First-principles data

Calculations on Al₄SbAs₃ (No. 215) (ε = +3% along [001], all other strain components zero) with DFT-PBE yield an average nearest-neighbor distance ⟨dNN⟩ of 2.549 Å, a shortest center-to-vertex distance in the As coordination polyhedron of 2.534 Å and a maximum first-shell bond length around arsenic of 2.536 Å.
Calculations on ScInNb2O8 (P2) (+1.5% shear strain between [001] and [010]) with DFT-PBEsol yield a strain energy of 0.554 meV per atom and a shear stress of 0.927 GPa.
With r²SCAN+rVV10, we obtain for ZrRuGe₂Si₂ (No. 5) a cell volume per atom of 15 Å^3/atom.
Calculations on C15 NbCr₂ (No. 227) (+2.4% equibiaxial strain in (001)) with PET-OMAD-S (machine-learned potential) yield a strain energy of 6.214 meV per atom and an average in-plane stress (tensile positive) of 3.503 GPa.
With DFT-PBEsol, we obtain for Mg₂InAl₃O₈ (No. 166) (-4.5% equibiaxial strain in (10-10)) a unit cell dimension c of 14.17 Å, a density of 4.511 g cm⁻³, an average nearest-neighbor distance ⟨dNN⟩ of 1.906 Å, a shortest center-to-vertex distance in the O coordination polyhedron of 1.867 Å, a maximum first-shell bond length around oxygen of 2.103 Å and a strain along the (10-10) plane normal of 3.865 %.
Calculations on Ge₅Si₃C₂ (No. 8) with DFT (r2SCAN) yield a lattice parameter along the a axis of 19.02 Å, a b of 3.614 Å, a unit cell dimension c of 5.134 Å, a density of 4.601 g cm⁻³, an average nearest-neighbor distance ⟨dNN⟩ of 2.078 Å and a cell angle beta (conventional cell) of 105.4 deg.
With WC, we obtain for Ru (at 2 GPa) a cell volume per atom of 13 Å^3/atom. When Ru (P63/mmc) at ambient pressure is measured, the volume is 13.55 Å³/atom (diffraction).
With DFT (r2SCAN), we obtain for SnGe (No. 8) (-1% equibiaxial strain in (001)) an average DOS within approximately ±0.2 eV of the Fermi level of 0.389 states/eV per atom.
Calculations on YInAlGaO₆ (No. 146) with r²SCAN+D3(BJ)-ATM yield a hole effective mass (harmonic mean over directions) of 2.273 m_e.
With DFT-PBEsol, we obtain for K₄MoCO₆ (No. 5) a magnetization M of 0.2 Bohr magnetons per atom.
With DFT (r2SCAN), we obtain for rutile HfO₂ (+3.6% strain applied along the [100] axis) an average high-frequency dielectric constant of 4.367. As measured, unstrained HfO2 (phase not stated) has an electronic permittivity of 4 (from refractive index squared).
With PBE+U, we obtain for Sr₃MgCrO₆ (No. 15) a formation energy of -2.9 eV atom⁻¹.
Calculations on Gd2CuO4 (I4/mmm) (-3% biaxial strain in the (001) plane) with DFT-PBE yield a largest on-site spin moment of 6.764 μ_B, a strain energy of 31.60 meV per atom and an average in-plane stress (tensile positive) of -13.15 GPa.
Calculations on NbP (No. 194) with DFT (r2SCAN) (remark: doubtful: it includes the strain energy of another functional's geometry) yield an energy difference ΔE with respect to the I41md phase of 72.57 meV per atom.
With DFT (r2SCAN), we obtain for B20 NiSi (No. 198) (ε = +2% along [001], all other strain components zero) an average DOS within approximately ±0.2 eV of the Fermi level of 0.316 states/eV per atom.
Calculations on In4ISe2S (Cm) with DFT-PBE yield an average DOS within approximately ±0.2 eV of the Fermi level of 0.511 states/eV per atom.
With MACE-MPA-0 (machine-learned potential), we obtain for AgCd₂GaO₄ (No. 10) a formation energy of -1.1 eV atom⁻¹.
Calculations on CoMnP (No. 189) (+0.75% strain applied along the [1-100] axis) with DFT-PBEsol yield an average DOS within approximately ±0.2 eV of the Fermi level of 0.591 states/eV per atom, a spin polarization near EF of -22.14 %, a largest on-site spin moment of 2.643 μ_B, a strain energy of 0.521 meV per atom and a tension-positive uniaxial stress of 2.104 GPa.
Calculations on Al₅P₂As₃ (No. 160) with DFT-PBEsol yield a bulk modulus K of 78 GPa.
With PET-OMat-S (machine-learned potential), we obtain for TaNbW₂C₄ (No. 10) a shear modulus (VRH average) of 169.4 GPa, a Young's modulus (Voigt–Reuss–Hill average) of 433.4 GPa, a Voigt-Reuss-Hill Poisson ratio ν_VRH of 0.279, a longitudinal wave speed cL in a polycrystal of 6.489 km s⁻¹, a transverse wave speed cT in a polycrystalline solid of 3.591 km s⁻¹ and a θD^el of 537.3 K.
Calculations on a 2D form of SnSSe with DFT-PBEsol (remark: doubtful) yield an electron affinity χ of 5.8 eV.
With PET-OMat-S (machine-learned potential), we obtain for RuFeTe2Se2 (P2/m) (+1% biaxial strain in the (100) plane) (remark: without LO-TO splitting) an ω_max(Γ) of 279 cm^-1.
Calculations on a 2D form of GeBi₂S₂Te₂ (uniaxial strain of +1.6% in the sheet plane, transverse to the shortest primitive vector) with DFT (r2SCAN) (remark: doubtful) yield a valence band maximum below the vacuum level of 5.8 eV.
With DFT (LDA), we obtain for Hg₂SeS (No. 115) a cell volume per atom of 26 Å^3/atom.